r²SCAN run on lanthanum scandium oxide (LaSc₃O₆) [Imm2], (010) plane strained biaxially by +1% finished: volume per atom = 12.7 Å³/atom
HISS run on calcium zinc oxide (Ca₃ZnO) [Pm3̄m] finished: volume per atom = 22.6 Å³/atom
PET-OMat-S (machine-learned potential) run on lanthanum zinc cadmium arsenide (La₄ZnCdAs₈) [I4̄2m], +1% uniaxial deformation along [100] finished: volume per atom = 25.1 Å³/atom
SevenNet-0 (machine-learned potential) run on lithium vanadium oxide (Li₃VO₄) [I4̄3m] finished: volume per atom = 8.8 Å³/atom; vs lab value: Li3VO4 (Pmn21): volume 10.65 Å³/atom (diffraction)
GGA-PBEsol run on WRu₈ intermetallic [I4/mmm] finished: volume per atom = 13.6 Å³/atom
r²SCAN+SOC run on Zr₆RuRh intermetallic [I4/mmm] finished: volume per atom = 20.2 Å³/atom
AM05 run on potassium nickel hydride (K₂NiH₄) [I4/mmm] finished: volume per atom = 12.9 Å³/atom
r²SCAN run on strontium cobalt indium oxide (SrCoInO₆) [P3̄1c] finished: volume per atom = 14.0 Å³/atom
MACE-MPA-0 (machine-learned potential) run on AgMgPS₂O₂ [C2] finished: volume per atom = 19.3 Å³/atom
HSE06+D3 run on C₁₆H₄₈Ge₄Ga₂P₂ [P1̄] finished: volume per atom = 10.1 Å³/atom
r²SCAN run on NbRuCoPt [Pmmm] finished: volume per atom = 14.0 Å³/atom
BEEF-vdW run on GaAlPAs [P3m1], -1.5% biaxial strain in the (0001) plane finished: volume per atom = 21.8 Å³/atom
r²SCAN+D3(BJ) run on Kr [Fm-3m] finished: volume per atom = 46.3 Å³/atom
GGA-PBEsol run on Hf2ZrTiO8 [P-42m], -1% biaxial strain in the (001) plane finished: volume per atom = 10.5 Å³/atom
GGA-PBEsol run on Cr3Co7 [C2/m] finished: volume per atom = 10.2 Å³/atom
GGA-PBEsol run on TaAlCo₄Mo₂ intermetallic [P4̄m2] finished: volume per atom = 12.6 Å³/atom
GGA-PBEsol run on TaCu intermetallic [P2₁/m] (remark: doubtful: it relaxed to a cell whose proportions differ from the given one's by over 8%) finished: volume per atom = 14.6 Å³/atom
PET-OMat-S (machine-learned potential) run on Sc₂TaFe intermetallic [Imm2] finished: volume per atom = 18.4 Å³/atom
PET-OMAD-S (machine-learned potential) run on In₃Ga₃P₂As₄ [P3m1] finished: volume per atom = 24.6 Å³/atom
rVV10 run on C4H15B11Br6Sn [P-1] finished: volume per atom = 13.3 Å³/atom
GGA-PBEsol run on indium gallium sulfide (InGaS₃) [P6₁], (0001) plane strained biaxially by +1% finished: volume per atom = 23.7 Å³/atom
r²SCAN run on RhPd₃ intermetallic [Pmmn] (remark: doubtful) finished: volume per atom = 14.8 Å³/atom
PET-OMat-S (machine-learned potential) run on BaAgCu₂ intermetallic [R3̄m] finished: volume per atom = 24.2 Å³/atom
SCAN run on TaCo₂Ga intermetallic [P4/mmm] finished: volume per atom = 13.0 Å³/atom; vs lab value: TaCo2Ga (Fm-3m): volume 12.99 Å³/atom (diffraction)